Calculated properties

formula, symmetry, case, theory, remark, result, lab value
Al2C3N6, R-3c, -, DFT-r2SCAN, -, hole mass (harmonic mean over directions) 1.335 m_e, -
NiRh₂, Immm, -, DFT-PBEsol, -, Poisson's ratio (Hill average) 0.293; longitudinal speed of sound in a polycrystal 6.208 km/s; transverse speed of sound in a polycrystal 3.362 km/s; elastic Debye temperature 480.7 K, -
PtAlSn, F-43m, -, DFT-PBEsol, -, phonon-limited resistivity at 300 K 9.4 μΩ cm, -
In3GaSe3S, R3m, +3% shear strain between [1-100] and [0001], HSE06+D3(BJ), -, calculated smallest direct gap 1.240 eV; energy relative to the unstrained cell 0.866 meV/atom; shear stress 0.329 GPa, -
chalcopyrite copper aluminum diselenide, -, -, r2SCAN+SOC, -, volume 21.6 Å³/atom, volume 21.54 Å³/atom (diffraction)
Cs₂Rb₂BeAsP, R3m, biaxially strained by +0.75% in the (0001) plane, DFT-r2SCAN, -, calculated smallest direct gap 1.324 eV, -
CdCuAg₄, C2/m, -, DFT-HSE06, -, formation energy 0.00 eV/atom, -
Au2In2BiSb, P-4m2, "+3% biaxial strain in the (001) plane, other dimensions held", PET-OMat-S (machine-learned potential), -, "energy relative to the unstrained cell 18.12 meV/atom; mean in-plane stress, positive in tension 3.340 GPa", -
Nb₄AuGaC₂, P6̄m2, -, vdW-DF3-opt2, -, density of states within about 0.2 eV of the Fermi level 0.389 states/eV per atom, -
RaAlO₆I, P312, -, r2SCAN+D4, -, lowest optical phonon at the zone centre (negative if imaginary) 81.38 cm⁻¹; mean electronic relative permittivity 3.117; long-wavelength refractive index (mean over directions) 1.766; birefringence (extraordinary less ordinary index) -0.047, -
CaMgVI₆, P312, -, HSE06+D3, -, lattice constant a 7.355 Å; lattice constant c 7.108 Å; density 4.372 g/cm³; mean distance to the nearest neighbour 2.910 Å; shortest distance from Mg to its first shell of neighbours 2.929 Å; longest distance from Mg to its first shell of neighbours 2.929 Å, -
Cu₃AuInSn, P3m1, -, DFT-PBEsol, -, volume 15.8 Å³/atom, -
TiTa2C3, Immm, on the lattice of HfTa2C3, PBEsol+DMFT, -, largest lasting moment of a d shell in the paramagnet 0.010 μB; largest instantaneous moment of a d shell 1.506 μB; mass enhancement of the quasiparticles 1.040, -
CuNb₂Sb₃, P4̄m2, +1.5% [001] uniaxial strain, vdW-DF2, -, "density of states within about 0.2 eV of the Fermi level 0.720 states/eV per atom; energy relative to the unstrained cell 2.054 meV/atom; uniaxial stress, positive in tension 1.907 GPa", -
RbBr₂, I4/mmm, -, B1WC, -, volume 40.8 Å³/atom, -
Rb₂InBiIBr₅, P1, -, PET-OMat-S (machine-learned potential), -, formation energy -1.26 eV/atom, -
MgCuIn, F4̄3m, -, DFT-HSE06, -, density of states within about 0.2 eV of the Fermi level 0.352 states/eV per atom; mean Fermi velocity 12.33 10⁵ m/s; shear modulus (Hill average) 23.45 GPa; Young's modulus (Hill average) 61.99 GPa; elastic constant C11 94.11 GPa; elastic constant C12 40.01 GPa, -
Li₅InO₄, P2/m, -, DFT-PBEsol, -, formation energy -1.83 eV/atom, -
InAl3P3As, Amm2, -, DFT-r2SCAN, -, lattice constant a 3.972 Å; lattice constant b 7.975 Å; lattice constant c 11.25 Å; density 3.389 g/cm³; mean distance to the nearest neighbour 2.413 Å; shortest distance from As to its first shell of neighbours 2.412 Å, -
TlHfS2Cl, P21/m, +3% uniaxial strain along [010], DFT-PBEsol, doubtful, mean electronic relative permittivity 6.938; long-wavelength refractive index (mean over directions) 2.634, -
TaIrCu, Cmcm, -, DFT-r2SCAN, -, formation energy -0.45 eV/atom, -
Sb2Se3, P21/m, -, DFT-r2SCAN, without LO-TO splitting, highest zone-center phonon frequency 223 cm-1, "Sb2Se3 (Pnma): highest zone-centre phonon 213 cm⁻¹ (at 300 K, by Raman spectroscopy, on a single crystal)"
CaAg₂In, Fm3̄m, using the YAg₂In cell parameters, AM05, -, density of states within about 0.2 eV of the Fermi level 0.423 states/eV per atom, -
SrAuSi, P-6m2, -, DFT-r2SCAN, -, volume 24.5 Å³/atom, -